{"compound": "tetragonal YPO4", "method": "PBE+D3", "remark": "without LO-TO splitting", "top zone-centre optical mode [cm^-1]": 1026, "experiment": "highest zone-centre phonon 1058 cm⁻¹ (Raman)"}
{"compound": "corundum-type Mg4Ta2O9", "space_group": "P-3c1", "method": "r²SCAN+D3", "remark": "without LO-TO splitting", "top zone-centre optical mode [cm^-1]": 825, "experiment": "highest zone-centre phonon 823 cm⁻¹ (powder, 84 K, Raman scattering)"}
{"compound": "Ti2AlC MAX phase", "space_group": "P63/mmc", "method": "r²SCAN+rVV10", "remark": "without LO-TO splitting", "top zone-centre optical mode [cm^-1]": 655}
{"compound": "NaCl-type InTe", "method": "AM05", "remark": "without LO-TO splitting", "top zone-centre optical mode [cm^-1]": 87}
{"compound": "1T-ZrS2", "method": "r²SCAN+rVV10, harmonic", "remark": "without LO-TO splitting", "top zone-centre optical mode [cm^-1]": 328, "experiment": "highest zone-centre phonon 335 cm⁻¹ (Raman at room temperature)"}
{"compound": "spinel ZnGa2O4", "method": "DFT (LDA)", "remark": "without LO-TO splitting", "top zone-centre optical mode [cm^-1]": 706, "experiment": "highest zone-centre phonon 714 cm⁻¹ (Raman)"}
{"compound": "ZnCo2O4", "space_group": "#227", "method": "B3LYP", "remark": "without LO-TO splitting", "top zone-centre optical mode [cm^-1]": 726, "experiment": "ZnCo2O4 (spinel, Fd-3m): highest zone-centre phonon 686.31 cm⁻¹ (A1g, Raman-active modes only, cation-disordered electrodeposited film)"}
{"compound": "Al2W3O12", "space_group": "Pbcn", "method": "rVV10", "remark": "without LO-TO splitting", "top zone-centre optical mode [cm^-1]": 1014}
{"compound": "tetragonal Na3PS4", "space_group": "#114", "method": "BLYP", "remark": "without LO-TO splitting", "top zone-centre optical mode [cm^-1]": 512, "experiment": "highest zone-centre phonon 570 cm⁻¹ (powder, 100 K, Raman)"}
{"compound": "rocksalt CaS", "method": "r²SCAN+D3", "remark": "without LO-TO splitting", "top zone-centre optical mode [cm^-1]": 237, "experiment": "highest zone-centre phonon 229 cm⁻¹ (single crystal, infrared reflection)"}
{"compound": "rocksalt NbC", "method": "PET-MAD, harmonic, on a structure that the potential relaxed and DFT didn't", "remark": "without LO-TO splitting", "top zone-centre optical mode [cm^-1]": 411, "experiment": "zone-centre TO phonon 17 THz (zone-centre optical mode, TO and LO not distinguished)"}
{"compound": "chalcopyrite ZnGeP2", "method": "r²SCAN0", "remark": "without LO-TO splitting", "top zone-centre optical mode [cm^-1]": 415, "experiment": "highest zone-centre phonon 399 cm⁻¹ (optical phonon spectroscopy)"}